DFT results

1. RuB2 [Pmmn], (110) surface, 9.7 Å film: HSE06 calculated band gap 0.0 eV; vs measured: bulk RuB2 (orthorhombic layered, puckered boron honeycomb, Pmmn): band gap = 0 eV (metallic, no gap)
2. h-RuScSi, bismuth substitutional on silicon (9-fold site), 1 in 9: r2SCAN+SOC (remark: doubtful: it includes the strain energy of another functional's geometry) substitution energy 1.9 eV
3. AlAgSr2(010) surface [P21/m], 9.3 Å film: r²SCAN surface energy 0.7 J/m2
4. Pt7ZnSi2 [I4/mmm]: MACE-MPA-0 (machine-learned potential) volume 15 Å³/atom
5. CrPS3Te [C2/m], sheet, 1 layer: r²SCAN (remark: doubtful: it includes the strain energy of another functional's geometry) energy of formation -0.5 eV/atom
6. Y3PSe2, (10-10) slab, about 14 Å thick ({211} on the underlying cubic axes): HISS density of states within about 0.2 eV of the Fermi level 0.299 states/eV per atom
7. chalcopyrite SnMgSb2: HSE06 calculated band gap 1.0 eV
8. ordered HfS1.6Se0.4, nanosheet: LDA electron affinity 5.3 eV
9. Pd3NiSb8 [R-3], neutral Sb interstitial, 24-atom cell, from the pure elements: PET-OMAD-S (machine-learned potential) (remark: doubtful: the cell, or its vacuum, may be too small for this result) defect formation energy 2.5 eV
10. InRhZrMg [F-43m], neutral magnesium on the zirconium site, 32-atom cell, from the pure elements: r²SCAN defect formation energy 1.6 eV
11. K5H3F2 [C2/m]: r²SCAN energy of formation -1.3 eV/atom
12. CuKTe(11-20) surface [P-6m2], 15.4 Å film: HISS calculated smallest direct gap 2.325 eV
13. Au4PtSc5(101) surface [P4/mmm], 9.9 Å film: r2SCAN+SOC density of states within about 0.2 eV of the Fermi level 0.657 states/eV per atom
14. ScInS3, neutral Sc vacancy in a sheet, 20-atom cell, from the pure elements: PBEsol (remark: doubtful: the cell, or its vacuum, may be too small for this result) defect formation energy 7.1 eV
15. As4S3Te3 [Cm]: PET-OMAD-S+D3(BJ) (machine-learned potential) volume 22 Å³/atom
16. PbAgCs2Cl6 [Fm-3m]: HSE06 energy of formation -1.4 eV/atom